GdVO4 (space group P4/nbm), -2% strain applied along the [110] axis by r²SCAN -> average volume per atom 12.0 Å³/atom [measured: unstrained GdVO4 (I41/amd): volume 13.86 Å³/atom (293 K, diffraction)]
HgZn3Se4 (space group P-43m) by HSE06 -> average volume per atom 24.6 Å³/atom
Nb2MnVPt4 (space group Cmmm) by r²SCAN -> average volume per atom 15.3 Å³/atom
CH2ClF (space group P2_1), under an applied pressure of 2 GPa by r2SCAN+D3(BJ) -> average volume per atom 11.2 Å³/atom [measured: CH2ClF (P21) at ambient pressure: volume 13.39 Å³/atom (30 K, diffraction)]
AcAg2BSe3S (space group P1) by HSE06 (remark: doubtful) -> average volume per atom 22.3 Å³/atom
MgZn4SeTe4 (space group R3m) by r²SCAN -> average volume per atom 28.3 Å³/atom
BaSiF6 (space group R-3m) by MS0 -> average volume per atom 13.2 Å³/atom [measured: volume 13.08 Å³/atom (diffraction)]
ordered Ca2SnTe1.5Se1.5 (space group C2/m) by PBEsol (remark: doubtful: it relaxed to a cell whose proportions differ from the given one's by over 8%) -> average volume per atom 28.6 Å³/atom
CrB-type TaB, +1.6% biaxial strain parallel to (001) by PBEsol -> average volume per atom 11.4 Å³/atom [measured: unstrained TaB (Cmcm): volume 11.21 Å³/atom (diffraction)]
Y2TiRh3 (space group P4/mmm) by PBEsol -> average volume per atom 17.7 Å³/atom
Pt8AgAu (space group P2/m) by PET-OMat-S (machine-learned potential) -> average volume per atom 15.9 Å³/atom
Zn4SeS3F4 (space group P1) by r²SCAN -> average volume per atom 20.1 Å³/atom
fluorite-type PtSn2 by r²SCAN -> average volume per atom 22.6 Å³/atom [measured: volume 22.25 Å³/atom (diffraction)]
NbTeS4 (space group C2/m) by LDA -> average volume per atom 20.8 Å³/atom
rutile GeO2 (space group P42/mnm) by PET-OMat-S (machine-learned potential) -> average volume per atom 9.8 Å³/atom [measured: volume 9.20 Å³/atom (diffraction)]
Hf2TeSe (space group Pc) by MS-B86bl -> average volume per atom 21.2 Å³/atom
Sr3VPO8 (space group R3m) by HISS -> average volume per atom 13.3 Å³/atom
Zr2NbAuN (space group P4/mmm) by AM05 -> average volume per atom 16.4 Å³/atom
SrPdRuGe2 (space group F222) by SevenNet-l3i5 (machine-learned potential) -> average volume per atom 20.0 Å³/atom
HfGaZn (space group Imma) by PBEsol -> average volume per atom 16.0 Å³/atom
LaNb2Ir2 (space group Fmmm) by OFR2 -> average volume per atom 20.9 Å³/atom
Ba2CaSeO6 (space group Fm-3m) by SCAN -> average volume per atom 13.8 Å³/atom
Zn5SnSi (space group P4/mmm) by r2SCAN+SOC -> average volume per atom 17.4 Å³/atom
La6AsP3Se2 (space group C2) by r²SCAN -> average volume per atom 28.4 Å³/atom
GaAlPN (space group Pmm2) by TM (remark: doubtful: the cell isn't fully relaxed) -> average volume per atom 15.0 Å³/atom
SrPdP (space group P-6m2) by r²SCAN -> average volume per atom 22.0 Å³/atom
GaPO4 (space group I-4) by vdW-DF3-opt2 -> average volume per atom 14.4 Å³/atom [measured: GaPO4 (P3121): volume 12.60 Å³/atom (173 K, diffraction)]
Cr3N2 (space group R-3m) by SCAN+rVV10 -> average volume per atom 8.7 Å³/atom
Cu2HfSe3 (space group P2_1/m) by PBEsol -> average volume per atom 20.3 Å³/atom
TiPt2Ge3 (space group Pm) by HSE06 -> average volume per atom 16.8 Å³/atom
Ta4NbVN6 (space group P-6) by MACE-MPA-0 (machine-learned potential) -> average volume per atom 10.9 Å³/atom
BaPd2Ge (space group R-3m) by BEEF-vdW -> average volume per atom 24.4 Å³/atom